HfZr3Nb4N8 (P-6m2) by GGA-PBE → near-Fermi-level density of states (DOS, window half-width ≈ 0.4 eV) 0.374 states/eV per atom
As$_{4}$S$_{3}$Se$_{3}$, two-dimensional (2D) nanosheet by RPBE+D3 (remark: doubtful) → E$_{vac}$ − E$_{VBM}$ 5.16 eV
CuI$_{2}$O$_{2}$Sr$_{2}$, La at the Sr position in a sheet, 12.5% La by GGA-PBEsol (remark: doubtful) → work function Φ 5.33 eV
AgS$_{3}$Ti$_{3}$ (#194), (0001) surface plane, 11.2 Å film by GGA-PBEsol → near-Fermi-level density of states (DOS, window half-width ≈ 0.2 eV) 0.972 states/eV per atom
HfN$_{2}$Zr (#123), (1 1 0) surface plane, 11.4 Å film by GGA-PBE → work function Φ 2.30 eV
zinc-blende indium monophosphide (#216), (1 1 0) surface plane, 10.4 Å film by HSE06@PBE → calculated band gap E$_{g}$ 1.63 eV; vs experimental value: bulk InP (cubic (-43m), F-43m): band gap 1.35 eV
Br$_{5}$Cl$_{3}$Nb$_{2}$ (#8) by PBE+D3(BJ) → calculated band gap E$_{g}$ 0.80 eV
Ge$_{2}$HfTi (#38), (0 1 0) surface plane, 7.6 Å film by LDA → calculated band gap E$_{g}$ 0.00 eV
villiaumite (sodium fluoride), (0 0 1) surface plane, 11.6 Å film by HSE06@PBE → calculated band gap E$_{g}$ 7.76 eV; vs experimental value: bulk NaF (Fm-3m): band gap 11.5 eV
Ca3Cu2O4Cl2 (I4/mmm), (101) surface, 7.6 Å film by GGA-PBEsol → work function Φ 5.26 eV
B27 iron monoboride, (0 0 1) surface plane, 4.0 Å film by r²SCAN → near-Fermi-level density of states (DOS, window half-width ≈ 0.2 eV) 0.332 states/eV per atom, near-E$_{F}$ spin polarization -24.80 %, max. atomic spin moment m$_{s}$ 2.629 μ_B
GaIn$_{3}$Se$_{3}$Te (#156) by LDA → calculated electronic gap between occupied and empty levels 0.089 eV